First-principles data

Formula & Symmetry & System & observed & Method & Result \\
\hline
Cr2MoO9 & #65 & - & - & GGA-PBE & density of states N(E) averaged over approximately EF ± 0.4 eV 0.332 states/eV per atom; spin polarization ratio near the Fermi energy -14.99 %; maximum local spin moment 0.123 μB \\
MnCdPI & #156 & on the lattice of MnNiPI & - & GGA-PBEsol & magnetic moment per atom 0.76 μB/atom \\
perovskite KTaO3 & - & - & smallest direct gap 4.35 eV (single crystal, spectroscopic ellipsometry) & GW (G₀W₀@LDA) & calculated Eg (direct) 4.313 eV \\
Sr2TiSnO6 & #87 & - & - & GGA-PBEsol & E_form -2.78 eV per atom \\
CoNi2Fe3 & P3m1 & - & - & EAM (force field) & compression modulus 150 GPa \\
CdSn5O6 & - & two-dimensional structure, on the lattice of MgSn5O6 & - & PBE0@PBE & calculated electronic band gap 3.07 eV \\
W2MoReS8 & #156 & -1.2% uniaxial strain along [11-20] & - & PBE+D3(BJ) & density of states N(E) averaged over approximately EF ± 0.4 eV 0.245 states/eV per atom; ΔE vs. the undeformed cell 1.529 meV atom⁻¹; applied uniaxial stress (σ > 0 for tension) -2.374 GPa \\
LaYAl2O6 & #164 & - & - & MACE-MPA-0+D3(BJ) (machine-learned potential) & second-order elastic constant C44 117.4 GPa; Voigt-Reuss-Hill Poisson ratio ν_VRH 0.352; longitudinal wave speed cL in a polycrystal 6.672 km s⁻¹; S-wave velocity of the polycrystalline material 3.191 km s⁻¹; Debye temperature from elastic constants 459.0 K \\